First-principles data

At the HSE12s level, MnPt₂ intermetallic (Immm, no. 71) (remark: not the ground state) shows a calculated band gap Eg of 0.00 eV.
According to HSE06 hybrid DFT, indium tantalate (Cmmm, no. 65) (+2% strain applied along the [100] axis) has a calculated band gap Eg of 3.95 eV.
At the DFT (PBEsol) level, Ag₂BaSSiTe₃ (Cm, no. 8) shows a calculated band gap Eg of 0.68 eV.
At the r2SCAN meta-GGA level, KInSi2O6 (C2/c) shows a calculated band gap Eg of 4.37 eV.
At the sX-LDA level, tetragonal hafnium oxide shows a calculated band gap Eg of 5.95 eV. Measurements on HfO2 (phase not stated) find a band gap of 6.0 eV (gate oxide).
At the HSE06 hybrid DFT level, cesium rubidium bismuth fluoride (CsRb₂BiF₆) (R3, no. 146) (+1% equibiaxial strain in (0001), other strain components zero) shows a calculated band gap Eg of 6.19 eV.
At the HSE06 hybrid DFT level, TaNb₅ intermetallic (C2/m, no. 12) shows a calculated band gap Eg of 0.00 eV.
At the B3LYP level, aluminum tin oxide (Al₂SnO₅) (Cmcm, no. 63) (using the Al₂TiO₅ cell parameters) shows a calculated band gap Eg of 5.81 eV.
At the HSE06 hybrid DFT level, chalcopyrite BCuS₂ (+2% isotropic strain within the (110) plane) shows a calculated band gap Eg of 2.90 eV. When BCuS2 (I-42d) is measured, the optical gap is 3.61 eV (at an unstated temperature, by diffuse reflectance, on a powder).
According to DD-r²SCANH, tetrarooseveltite (bismuth arsenate) has a calculated band gap Eg of 5.11 eV.
According to DFT-LDA, lanthanum gallium oxide (La₃GaO₆) (Cmc2₁, no. 36) (at 12 GPa) has a calculated band gap Eg of 4.01 eV.
According to evGW0@r²SCAN, Ca₂FP (Pmmn, no. 59) (+3% isotropic strain within the (001) plane) has a calculated band gap Eg of 2.82 eV.
According to r2SCAN meta-GGA, GeH₂S (Cm, no. 8) has a calculated band gap Eg of 2.57 eV.
According to HSE06 hybrid DFT, S₅SeSn₃ (R3, no. 146) has a calculated band gap Eg of 2.11 eV.
According to HSE06 hybrid DFT, lanthanum zirconium cobalt silicide (LaZrCo₂Si₂) (P-3m1, no. 164) (-3% isotropic strain within the (0001) plane) has a calculated band gap Eg of 0.00 eV.
According to r²SCANh+SOC, In4AlAsBi4 (R3m) (on the lattice of In4AlAsSb4) has a calculated band gap Eg of 0.20 eV.
According to HSE12s, TiHfNbC3 (Imm2) has a calculated band gap Eg of 0.00 eV.
At the TM level, zirconium niobium arsenide (ZrNbAs₂) (P6₃mc, no. 186) shows a calculated band gap Eg of 0.00 eV.
At the r2SCAN meta-GGA level, As₄CdGeIn₂ (I-42m, no. 121) (remark: doubtful: the gap is so narrow that the bands may be crossed or inverted) shows a calculated band gap Eg of 0.09 eV.
According to DSH, Ag₂In₂SSeTe₂ (P1, no. 1) has a calculated band gap Eg of 1.34 eV.
According to HSE06 hybrid DFT, CsKMg₄Rb₂Sb₄ (I4mm, no. 107) has a calculated band gap Eg of 1.63 eV.
According to PBE0, magnesium mercury zinc telluride (MgHgZn₂Te₄) (P3m1, no. 156) has a calculated band gap Eg of 1.96 eV.
According to r²SCAN+D3(BJ), 2H-WSe2 (P63/mmc) (-1% uniaxial strain along [0001]) has a calculated band gap Eg of 1.06 eV. In experiments on WSe2 (P63/mmc), the band gap is 1.2 eV (n-type).
At the r2SCAN meta-GGA level, K2CdSnS4 (I-42m) shows a calculated band gap Eg of 2.73 eV. In experiments on K2CdSnS4 (monoclinic), the band gap is 2.2 eV.
At the HISS level, Y₂ZnIn intermetallic (P4/mmm, no. 123) (-2.4% strain applied along the [001] axis) shows a calculated band gap Eg of 0.00 eV.
At the HSEsol level, La₃Ga₂ intermetallic (I4/mmm, no. 139) (+3% equibiaxial strain in (001), other strain components zero) shows a calculated band gap Eg of 0.00 eV.
At the rMS-RPBEl level, Mg3ZnCd (Imm2) (at 0.5 GPa) shows a calculated band gap Eg of 0.00 eV.
According to HSE06 hybrid DFT, barium tantalum tin oxide (Ba₂TaSnO₆) (P4/mmm, no. 123) (at 12 GPa) has a calculated band gap Eg of 0.00 eV.
At the r2SCAN meta-GGA level, Fe₂O₇Sb₂ (C2/m, no. 12) (remark: not the ground state) shows a calculated band gap Eg of 0.00 eV.
According to WC, YScCdAg (P4mm) has a calculated band gap Eg of 0.00 eV.
According to optPBE-vdW, Hf₂Mn₃Ir intermetallic (R-3m, no. 166) (-1% isotropic strain within the (11-20) plane) (remark: not the ground state) has a calculated band gap Eg of 0.00 eV.
According to r2SCAN meta-GGA, Hg₂Li₂SeTe (C2/m, no. 12) has a calculated band gap Eg of 0.70 eV.